Simulation summary

1. ordered CdS₀.₅Se₀.₅ in R3m, ε_biax = +3% in the (0001) plane: MS1 volume 28.4 Å³/atom
2. Mg3CdO4 in P4/nmm: PBEsol lowest optical phonon at the zone centre (negative if imaginary) 67.39 cm⁻¹
3. PdMn₂Nb₃ in P4/mmm: r2SCAN density 9.133 g/cm³, mean distance to the nearest neighbour 2.659 Å, lattice constant a 2.971 Å, lattice constant c 10.20 Å, mean distance from the Nb site to its first shell of neighbours 2.826 Å
4. VCsBr₆ in C2/m, using the CsVCl₆ cell parameters: r2SCAN (remark: without LO-TO splitting) highest zone-center phonon 229 cm-1
5. Hf₃CN₂ in I4/mmm: PBEsol lowest optical phonon at the zone centre (negative if imaginary) 128.6 cm⁻¹, resistivity from phonons at 300 K (in the basal plane) 9.896 μΩ cm, resistivity from phonons at 300 K (along c) 16.85 μΩ cm, electron-phonon coupling constant λ 0.443, electrons' mean free path at 300 K 9.603 nm
6. MnMo₂W in F4̄3m: r2SCAN volume 14.5 Å³/atom
7. AlCu₃ in I4/mmm, using the Co₃Al cell parameters: HSE06 calculated band gap 0.00 eV
8. InZnV₄N₂ in P6̄m2: SevenNet-0 (machine-learned potential) formation energy -0.64 eV/atom
9. Al₄InSb₄As in R3m: PBEsol (remark: without LO-TO splitting) highest zone-center phonon 349 cm-1
10. IrTi₂ in I4/mmm: PBEsol formation energy -0.72 eV/atom
11. SnMnIn in P4/nmm: PET-OMat-S (machine-learned potential) (remark: without LO-TO splitting) highest zone-center phonon 192 cm-1
12. orthorhombic NiGe in Pnma, -0.8% biaxial strain in the (010) plane: HSE06 density of states within about 0.2 eV of the Fermi level 0.186 states/eV per atom, energy relative to the unstrained cell 1.157 meV/atom, mean in-plane stress, positive in tension -1.796 GPa
13. Mo₃As in Pm3̄n, using the Nb₃As cell parameters: r2SCAN (remark: doubtful; without LO-TO splitting) highest zone-center phonon 203 cm-1
14. wurtzite BP in P63mc: LDA formation energy -0.44 eV/atom [expt.: BP (phase not stated): formation enthalpy -27.6 kcal/mol (298 K, crystalline, fluorine bomb calorimetry)]
15. Cu2NiIn in P4/mmm: HSE06 formation energy -0.06 eV/atom
16. GaInSc₂N₄ in P3m1, [0001] axis strained uniaxially by +0.8%: r2SCAN mean transverse strain -0.266 %
17. Ba2AgAsO6 in I4/m: r²SCAN+rVV10 (remark: doubtful: it includes the strain energy of another functional's geometry) formation energy -1.87 eV/atom
18. Sn₂ZrS₂Se₄ in C2/m: HSE06+D3(BJ) electron effective mass 0.77 m_e
19. r-boron nitride in R3m, [112̄0] axis strained uniaxially by +2%: rev-vdW-DF2 (remark: doubtful: two programs disagree under rev-vdW-DF2) lattice thermal conductivity along the c axis at 300 K 9.970 W/(m K) [expt.: unstrained BN (hexagonal (α-BN), P63/mmc): thermal conductivity 2.9 W/(m K) (along c)]
20. CdI2-type VI2 in P-3m1, +3% uniaxial strain along [1-100]: MACE-MPA-0+D3(BJ) (machine-learned potential) (remark: without LO-TO splitting) highest zone-center phonon 211 cm-1
21. Si₂Ge₃C in Imm2, +0.75% shear deformation between [010] and [100]: TPSS density of states within about 0.2 eV of the Fermi level 0.039 states/eV per atom
22. Nb₃W₅ in P4̄m2: HSE06 formation energy 0.18 eV/atom
23. ZrSc₃N₄ in Cmmm, using the Sc₃TiN₄ cell parameters: HSE06 density of states within about 0.2 eV of the Fermi level 0.112 states/eV per atom
24. ordered InAs₀.₂₅Sb₀.₇₅ in Pmm2: r2SCAN lattice constant a 4.558 Å, lattice constant b 9.137 Å, lattice constant c 6.433 Å, density 5.575 g/cm³, mean distance to the nearest neighbour 2.748 Å
25. TaSrP₂O₈ in C2/m, ε_biax = +2% in the (001) plane: r2SCAN volume 13.8 Å³/atom
26. zircon-type hafnium silicate, at a pressure of 15 GPa: PBEsol (remark: without LO-TO splitting) highest zone-center phonon 1098 cm-1 [expt.: HfSiO4 (I41/amd) at ambient pressure: highest zone-centre phonon 1022 cm⁻¹ (powder, Raman spectroscopy)]
27. AlCu₂Ba in R3̄m: PBEsol (remark: without LO-TO splitting) highest zone-center phonon 321 cm-1
28. AuAgBr₂Cl₂ in P1̄, ε_biax = -3% in the (001) plane: rVV10 (remark: without LO-TO splitting) highest zone-center phonon 312 cm-1
29. Ca4LaB3O10 in Cm, at 2.5 GPa: RS-DDH calculated band gap 7.61 eV
30. Ni₇Fe in Fm3̄m: EAM (force field) longitudinal speed of sound in a polycrystal 5.579 km/s, transverse speed of sound in a polycrystal 2.975 km/s, elastic Debye temperature 445.2 K
31. ZnLi₄N₂ in R3̄m: PBEsol electron effective mass 0.63 m_e
32. TiTaN₂ in P321: WC density of states within about 0.4 eV of the Fermi level 0.414 states/eV per atom